## Al4Se3S (P3m1)
SevenNet-l3i5+D3(BJ) (machine-learned potential) results
formation energy: -0.72 eV/atom

## RuCoNiSi6 (P3m1), +2% uniaxial strain along [1-100]
DFT (PBEsol) results
volume: 13.5 Å³/atom

## Ga4N3P (P3m1)
PET-OMat-S (machine-learned potential) results
volume: 13.7 Å³/atom

## MnCo2 (P-3m1), +1% [1-100] uniaxial strain
DFT (PBEsol) results
lattice constant a: 2.438 Å
lattice constant c: 5.948 Å
density: 9.432 g/cm³
mean distance to the nearest neighbour: 2.406 Å
shortest distance from Co to its first shell of neighbours: 2.406 Å
longest distance from Co to its first shell of neighbours: 2.473 Å

## ScGa2AlN4 (Cm)
r2SCAN meta-GGA results
remark: doubtful: it includes the strain energy of another functional's geometry
energy relative to the P4mm order: -15.26 meV/atom

## WReSTe3 (P3m1)
PET-OMat-S (machine-learned potential) results
remark: doubtful: it includes the strain energy of another functional's geometry
formation energy: -0.03 eV/atom

## B3AsSb2 (P3m1)
TASK results
calculated smallest direct gap: 0.890 eV

## calcium lanthanum sulfide (I-42d), -2% isotropic strain within the (001) plane
DFT (PBEsol) results
energy relative to the unstrained cell: 9.081 meV/atom
mean in-plane stress, positive in tension: -3.369 GPa

## Y3BiO4Se2 (Amm2), +1% isotropic strain within the (010) plane
PBE0@PBE results
calculated smallest direct gap: 3.672 eV

## Cs2AgBiF6 (Fm-3m)
DFT (PBEsol) results
mean electron effective mass: 0.70 m_e

## barium aluminum niobate (Fm-3m)
AM05 results
formation energy: -3.15 eV/atom

## TaWMoP3 (Amm2), +1.2% [100] uniaxial strain
PET-MAD-S 1.6 (machine-learned potential) results
volume: 14.9 Å³/atom

## TiPt3S4Se4 (P2/m), keeping the ZrPt3S4Se4 lattice
rVV10 results
mean distance to the nearest neighbour: 2.511 Å
mean distance from the Ti site to its 6 nearest neighbours: 2.604 Å

## Si3C2Ge (Cm), +1.5% isotropic strain within the (001) plane
r2SCAN+rVV10 results
density of states within about 0.4 eV of the Fermi level: 0.094 states/eV per atom

## SrGaGeH (P3m1), keeping the CaGaGeH lattice
PET-OMat-S (machine-learned potential) results
lowest optical phonon at the zone centre (negative if imaginary): 135.8 cm⁻¹

## YNi2Si2 (I4/mmm), +1.6% [100] uniaxial strain
DFT (PBEsol) results
lattice constant c: 9.404 Å
density: 5.928 g/cm³
mean distance to the nearest neighbour: 2.430 Å
shortest distance from Y to its first shell of neighbours: 3.044 Å
longest distance from Y to its first shell of neighbours: 3.093 Å
mean transverse strain: -0.399 %
experiment: unstrained YNi2Si2 (I4/mmm): a = 3.963, c = 9.544 Å (powder X-ray diffraction)

## Ge3Sn3N8 (Cc)
SevenNet-0 (machine-learned potential) results
lowest optical phonon at the zone centre (negative if imaginary): 66.17 cm⁻¹

## PbZr3O4F6 (Fm-3m), under 4 GPa
r2SCAN meta-GGA results
remark: without LO-TO splitting
highest zone-center phonon frequency: 678 cm-1

## Li2TaBiN4 (C2/m)
DFT-LDA results
volume: 11.2 Å³/atom

## Ba4Sb3 (I-43d)
DFT (PBEsol) results
formation energy: -1.05 eV/atom

## GeSb2S2Te2, atomically thin sheet, under an in-plane biaxial strain of +0.8%
rVV10 results
remark: doubtful
ionization energy: 6.38 eV

## gallium antimonide (F-43m), keeping the GaBi lattice
DFT (PBE) results
longitudinal speed of sound in a polycrystal: 3.483 km/s
transverse speed of sound in a polycrystal: 2.269 km/s
elastic Debye temperature: 229.6 K
experiment: unstrained GaSb (F-43m): longitudinal speed of sound = 4.26 km/s (298 K), transverse speed of sound = 2.52 km/s; unstrained GaSb (zincblende, F-43m): Debye temperature = 266 K (300 K)

## InGa3N4 (Cm)
HSE06@PBE results
calculated band gap: 1.94 eV
experiment: In0.25Ga0.75N (alloy, wurtzite, P63mc): band gap = 2.71 eV (film, spectroscopic ellipsometry)

## In2GaSe4 (P3m1)
PBE+D3(BJ) results
density of states within about 0.2 eV of the Fermi level: 0.447 states/eV per atom